{"formula": "SrPbTi2O6", "sg": "P4/mmm", "xc": "DFT (r2SCAN)", "unit cell dimension a [Å]": 3.920, "unit-cell parameter c [Å]": 7.847, "mass per unit volume [g/cm3]": 6.701, "mean nearest-neighbour distance [Å]": 2.118}
{"formula": "Ga3AlP3As", "sg": "Cm", "case": "+1.6% biaxial strain in the (001) plane", "xc": "DFT (PBE)", "unit cell dimension a [Å]": 7.993, "lattice parameter b [Å]": 7.994, "unit-cell parameter c [Å]": 6.785, "mass per unit volume [g/cm3]": 3.829, "mean nearest-neighbour distance [Å]": 2.407, "min. Al–1NN distance [Å]": 2.391}
{"formula": "tetragonal CaNi2B2O6", "sg": "I-42m", "xc": "PBE+U", "unit cell dimension a [Å]": 8.987, "unit-cell parameter c [Å]": 6.603}
{"formula": "cubic Zr3Ni3Sb4", "sg": "I-43d", "case": "under 5 GPa pressure", "xc": "DFT (r2SCAN)", "unit cell dimension a [Å]": 8.985, "mass per unit volume [g/cm3]": 8.579, "mean nearest-neighbour distance [Å]": 2.580, "min. Zr–1NN distance [Å]": 2.751, "longest Zr–neighbour distance in the first coordination sphere [Å]": 3.121, "volume change [%]": -3.520, "measured": "Zr3Ni3Sb4 (I-43d) at ambient pressure: a = 9.066 Å (Guinier powder X-ray diffraction)"}
{"formula": "orthorhombic Tl4AgInH8", "sg": "Cmmm", "xc": "DFT (PBE)", "unit cell dimension a [Å]": 7.283, "lattice parameter b [Å]": 7.945, "unit-cell parameter c [Å]": 9.291, "mass per unit volume [g/cm3]": 6.476, "mean nearest-neighbour distance [Å]": 2.066}
{"formula": "klockmannite CuSe", "sg": "P63/mmc", "case": "+1.5% biaxial strain in the (0001) plane", "xc": "DFT (r2SCAN)", "unit cell dimension a [Å]": 4.047, "unit-cell parameter c [Å]": 17.25, "mass per unit volume [g/cm3]": 5.806, "mean nearest-neighbour distance [Å]": 2.387, "min. Se–1NN distance [Å]": 2.336, "longest Se–neighbour distance in the first coordination sphere [Å]": 2.471, "measured": "unstrained CuSe (covellite type (B18), P63/mmc): a = 3.94, c = 17.25 Å; unstrained CuSe (klockmannite, P63/mmc): density = 5.99 g/cm³ (natural mineral)"}
{"formula": "tetragonal Sr4MoCr3O12", "sg": "P4/mmm", "xc": "PBE+U", "unit cell dimension a [Å]": 5.542, "unit-cell parameter c [Å]": 7.950}
{"formula": "FeS", "sg": "P63/mmc", "case": "at 2 GPa", "xc": "DFT (PBEsol)", "remark": "doubtful", "unit cell dimension a [Å]": 3.276, "unit-cell parameter c [Å]": 5.007, "mass per unit volume [g/cm3]": 6.275, "mean nearest-neighbour distance [Å]": 2.268, "average Fe-site bond length (8 nearest neighbors) [Å]": 2.327, "measured": "FeS (P-62c) at ambient pressure: density = 4.84 g/cm³ (given as specific gravity)"}
{"formula": "tetragonal Li5AgO2S", "sg": "P4/mmm", "xc": "DFT (PBEsol)", "unit cell dimension a [Å]": 3.782, "unit-cell parameter c [Å]": 8.117, "mass per unit volume [g/cm3]": 2.955, "mean nearest-neighbour distance [Å]": 2.014, "min. Li–1NN distance [Å]": 1.920, "longest Li–neighbour distance in the first coordination sphere [Å]": 2.036}
{"formula": "RhMnS4", "sg": "P21/c", "xc": "DFT (PBEsol)", "unit cell dimension a [Å]": 5.485, "lattice parameter b [Å]": 5.481, "unit-cell parameter c [Å]": 5.485, "mass per unit volume [g/cm3]": 5.762, "mean nearest-neighbour distance [Å]": 2.232, "∠(a, c) of the conventional cell [degrees]": 90.42}
{"formula": "monoclinic ZrMo3Te8", "sg": "Pm", "xc": "rVV10", "unit cell dimension a [Å]": 6.648, "lattice parameter b [Å]": 3.583, "unit-cell parameter c [Å]": 13.75, "mass per unit volume [g/cm3]": 7.111, "mean nearest-neighbour distance [Å]": 2.804, "∠(a, c) of the conventional cell [degrees]": 93.60}
{"formula": "monoclinic InTaN2O", "sg": "C2/m", "xc": "DFT (PBEsol)", "unit cell dimension a [Å]": 7.732, "lattice parameter b [Å]": 7.872, "unit-cell parameter c [Å]": 5.377, "mass per unit volume [g/cm3]": 9.317, "mean nearest-neighbour distance [Å]": 2.055, "∠(a, c) of the conventional cell [degrees]": 132.2}
{"formula": "hexagonal Nb5N6", "sg": "P63/mcm", "xc": "DFT (r2SCAN)", "unit cell dimension a [Å]": 5.209, "unit-cell parameter c [Å]": 10.41, "mass per unit volume [g/cm3]": 7.450, "mean nearest-neighbour distance [Å]": 2.149, "measured": "a = 5.193, c = 10.38 Å (diffraction)"}
{"formula": "ScSnSbTe4", "case": "nanosheet", "xc": "DFT (PBEsol)", "unit cell dimension a [Å]": 4.235, "mean nearest-neighbour distance [Å]": 2.967, "z_max − z_min of the atomic positions [Å]": 10.74}
{"formula": "tetragonal BaCo2Sb2", "sg": "P4/nmm", "xc": "DFT (PBE)", "unit cell dimension a [Å]": 4.576, "unit-cell parameter c [Å]": 10.41}
{"formula": "triclinic Be4I5Br3", "sg": "P1", "xc": "r2SCAN+D3(BJ)", "unit cell dimension a [Å]": 6.921, "lattice parameter b [Å]": 6.944, "unit-cell parameter c [Å]": 8.333, "mass per unit volume [g/cm3]": 3.933, "mean nearest-neighbour distance [Å]": 2.287, "min. Br–1NN distance [Å]": 2.192}